At the r2SCAN+rVV10, from the Fermi surface level, AsTe [#225] shows an average plasma frequency of 11.47 eV.

At the DFT (r2SCAN) level, PtCuO2 [#47] shows a bulk modulus K of 186 GPa.

When Rb2PbCl6 (Fm-3m) is measured, the volume is 29.46 Å³/atom (diffraction). At the DFT (r2SCAN) level, Rb2PbCl6 [Fm-3m] shows an average volume per atom of 30 Å³/atom.

According to hybrid DFT (HSE06), Cd2NaBO4 [#121] has a net spin moment of 0.0 Bohr magnetons per atom.

According to DFT (r2SCAN), the (0001) face of PbTiB2O6 [#148] has a valence band maximum below the vacuum level of 5.3 eV.

According to DFT (r2SCAN), Al2Mn3B2 [#65] has an attenuation length at a wavelength of 30.4 nm from time-dependent DFT of 35.9 nm, an attenuation length at a wavelength of 58.4 nm from time-dependent DFT of 12.6 nm, a TD-DFT reflectivity R at λ = 30.4 nm of 0.39 % and a TD-DFT reflectivity R at λ = 58.4 nm of 18.2 %.

According to hybrid DFT (HSE06), Sb2SiO5 [#15] has a calculated band gap of 4.6 eV.

According to DFT (r2SCAN), Mg2GeSiN4 [#7] has an electron DOS mass of 0.31 mₑ, a hole density-of-states effective mass of 2.30 mₑ, a minimum energy separation to the next conduction band for states near the CBM of 1.82 eV, an effective electron mass m_n* in the direction of lowest mass of 0.31 mₑ, a largest principal value of the conduction-band effective mass tensor of 0.33 mₑ and an absolute CBM offset between spin channels of 0.00 eV.

At the Boltzmann equation in r2SCAN+rVV10 level, PaOI2 [#160] (remark: without scattering by spins) shows a max/min LTC anisotropy at 300 K (DFT-r2SCAN + BTE) of 8.87, a κ_lat along the lowest-conductivity axis (T = 300 K, BTE, r²SCAN) of 1.07 W m-1 K-1 and an average κ_lat (r2SCAN+vdW, 300 K) of 6.7 W m-1 K-1.

According to DFT (r2SCAN), Hf3Sc2Ge4 [#14] has a shear modulus of 68 GPa and an elastic modulus of 170 GPa.

In experiments on InNbO4 (P2/c), the volume is 11.96 Å³/atom (diffraction). According to DFT (r2SCAN), InNbO4 [C2/m] has an average volume per atom of 14 Å³/atom.

According to hybrid DFT (HSE06), thortveitite-type Y2Si2O7 has a calculated E_g (direct) of 6.60 eV and a calculated fundamental gap including spin–orbit effects of 6.60 eV.